DFT results

Formula  Symmetry  System  Theory  Remark  Formation energy [eV atom⁻¹]  measured
IrNb  P4/mmm  -  r2SCAN, corrected for spin-orbit coupling  -  -0.58  -
TiB  Pnma  -  DFT-PBEsol  -  -0.89  formation enthalpy = -160 kJ/mol (298 K)
WCl6  R-3  -  r2SCANh  -  -1.02  formation enthalpy = -602.5 kJ/mol, or -0.8921 eV/atom (298 K)
B2 FeTi  -  -  DFT-PBE  -  -0.43  formation enthalpy = -45 kJ/mol (298 K, solution calorimetry in liquid Al)
Na2SiO3  Cmc21  -  rVV10  -  -2.47  formation enthalpy = -1554.9 kJ/mol (298 K)
Hg3Cs2S4  Ibam  -  DFT-HSE06  -  -0.68  -
PbB4O7  Pmn21  on the r2SCAN structure  RPA  -  -2.47  formation enthalpy = -2858 kJ/mol, or -2.468 eV/atom (298 K)
D024 Pd3Ti  P63/mmc  r²SCAN-relaxed geometry  RPA  from hcp Ti  -0.69  formation enthalpy = -260 kJ/mol (powder, direct synthesis calorimetry)
chalcopyrite GaLiTe2  I-42d  -  revPBE+D3  -  -0.56  -
Bi4CsTe6  C2/m  -  r2SCAN+D4  -  -0.43  -
Ga3SmK3B12S12I  P6322  -  r2SCAN+D3  -  -0.93  -
half-Heusler BiPdLa  -  -  vdW-DF2  -  -0.97  -
wulfenite (MoPbO4)  -  -  r2SCAN+rVV10  -  -2.00  formation enthalpy = -1052.3 kJ/mol (wulfenite, 298 K)
Li2MoO3(TeO3)  P21/c  -  LAK  -  -2.00  -
LaAl  Cmcm  -  revTPSS  -  -0.41  -
zincblende BeTe  -  -  r2SCAN0  -  -0.55  -
AlNdGe  I41md  -  PBE0  -  -0.82  -
Tl2Te3  Cc  -  SCAN  -  -0.17  Tl2Te3 (C2/c): formation enthalpy = -90.2 kJ/mol (at 298 K, by electromotive force measurements)
KOH  P21/c  -  BEEF-vdW  -  -1.34  KOH (P21/m): formation enthalpy = -425.85 kJ/mol (298 K)
Ta4Na2O11  R-3c  -  HSEsol  -  -2.91  -
USi3  Pm-3m  -  PET-OMat (a learned potential that was trained on PBE), at its own relaxed structure and not DFT's  -  -0.37  formation enthalpy = -31.6 kcal/mol (298 K)
iridarsenite (IrAs2)  P21/c  -  PBE0  -  -0.67  -
Zn2Ca  Imma  -  DFT-PBE  -  -0.30  formation enthalpy = -22.5 kcal/mol (298 K)
La2ZrS5  Pnma  -  vdW-DF3-opt2  -  -2.15  -
rutile FeF2  P42/mnm  -  revTPSS  -  -1.87  formation enthalpy = -712 kJ/mol (298 K, thermochemical tables)
α-Mo3Bi2O12  -  -  BEEF-vdW  it relaxed far from the starting structure  -1.81  -
CdSmCsSe3  Cmcm  -  revPBE+D3  -  -1.34  -
Heusler GaTiCo2  -  -  rev-vdW-DF2  -  -0.53  formation enthalpy = -216.8 kJ/mol (powder, 298 K, high-temperature direct synthesis calorimetry)
AuLa  Pnma  -  vdW-DF2  -  -0.99  -
TiS3  P21/m  -  HSEsol  -  -1.16  -
antifluorite K2Se  Fm-3m  -  r2SCAN0  -  -1.34  formation enthalpy = -372.6 kJ/mol
USi2  I41/amd  -  r2SCAN+D4  -  -0.42  formation enthalpy = -128.1 kJ/mol (tellurium reaction calorimetry)